DFT results

[DFT (PBEsol)] LiIrS2 [R-3m]: atomic volume = 16 Å^3/atom
[optPBE-vdW] MgLa2SnO6 [R-3], +1.6% uniaxial strain along [0001]: atomic volume = 13 Å^3/atom
[hybrid DFT (HSE06)] Nb-Fe-Ru compound Nb9FeRu2 [C2/m]: atomic volume = 16 Å^3/atom
[mBEEF] Ca2SnGeP4 [I-4]: atomic volume = 25 Å^3/atom
[DFT (PBEsol)] TaTiHf3NbSi4 [Pm]: atomic volume = 16 Å^3/atom
[MS0] CaAg2GeS4 [I222], -0.75% uniaxial deformation along [100]: atomic volume = 23 Å^3/atom
[DFT (PBEsol)] Mn2Cd2SSe3 [R3m] (remark: not the ground state): atomic volume = 20 Å^3/atom
[r2SCAN-L] W4MoN5 [P-6m2]: atomic volume = 10 Å^3/atom
[hybrid DFT (HSE06)] A15 V3Si [Pm-3n], -0.8% uniaxial strain along [111]: atomic volume = 13 Å^3/atom [experimental value: unstrained V3Si (Pm-3n): volume 13.03 Å³/atom (diffraction)]
[HSE06+D3(BJ)] NbTiS4 (niobium titanium sulfide) [P-1]: atomic volume = 18 Å^3/atom
[DFT (r2SCAN)] Hg2Be3S3Te2 [R3m]: atomic volume = 22 Å^3/atom
[PET-MAD-S 1.6 (machine-learned potential)] ZnCdAt4 [P2221] (remark: doubtful: it relaxed to a cell whose proportions differ from the given one's by over 8%): atomic volume = 42 Å^3/atom